{"formula": "rhombohedral ZnS2C2O6F6", "sg": "R-3, #148", "xc": "HSE06+D3(BJ)", "computed band gap [eV]": 8.18}
{"formula": "monoclinic TaLaBa2O6", "sg": "P21/c, #14", "xc": "HSE06", "computed band gap [eV]": 5.08}
{"formula": "CH3Cl3Sn", "sg": "Pnma", "case": "at 2 GPa", "xc": "r2SCAN+D3(BJ)", "computed band gap [eV]": 4.11}
{"formula": "Pd8TeS", "sg": "P-4", "case": "+1.5% shear strain between [110] and [001]", "xc": "r2SCAN+SOC", "computed band gap [eV]": 0.00}
{"formula": "LuScB2O6", "sg": "R-3", "xc": "Hartree-Fock", "computed band gap [eV]": 16.50}
{"formula": "tetragonal In5MnYb", "sg": "P4/mmm, #123", "xc": "HSE06", "remark": "4f levels left out", "computed band gap [eV]": 0.00}
{"formula": "rhombohedral MoTa7", "sg": "R-3m, #166", "xc": "SCAN+rVV10", "computed band gap [eV]": 0.00}
{"formula": "tetragonal barium fluoride", "sg": "P4/nmm, #129", "case": "[110] axis strained uniaxially by -1.5%", "xc": "DD-r2SCANH+SOC", "computed band gap [eV]": 11.24, "lab value": "unstrained BaF2 (phase not stated): band gap 10.75 eV (4.2 K, direct, from n = 1, 2 exciton series extrapolation, exciton series in ε2)"}
{"formula": "Li2BaSnO4", "sg": "I-42m", "xc": "HSE06", "computed band gap [eV]": 4.42}
{"formula": "triclinic Sc2GeSe4", "sg": "P1, #1", "case": "P1 atomic arrangement with 50% mixed pairs", "xc": "HSE06", "computed band gap [eV]": 1.12}
{"formula": "Nb6CuAsP", "sg": "P-6", "case": "-1.2% biaxial strain in the (0001) plane", "xc": "PBEsol+DMFT", "computed band gap [eV]": 0.00}
{"formula": "SnZnSeTe", "sg": "P21/m", "xc": "HSE06", "computed band gap [eV]": 0.89}
{"formula": "orthorhombic CuRuCaSi2", "sg": "F222, #22", "case": "atomic ordering with F222 symmetry", "xc": "vdW-DF2", "computed band gap [eV]": 0.00}
{"formula": "rhombohedral silicon arsenide", "sg": "R3m, #160", "xc": "B1WC", "computed band gap [eV]": 0.94, "lab value": "SiAs (C2/m): band gap 1.45 eV (powder, diffuse reflectance)"}
{"formula": "infinite-layer NiGdO2", "xc": "HSE06", "computed band gap [eV]": 0.00}
{"formula": "tetragonal Hg4MgSTe4", "sg": "I-4m2, #119", "xc": "HSE06", "computed band gap [eV]": 0.57}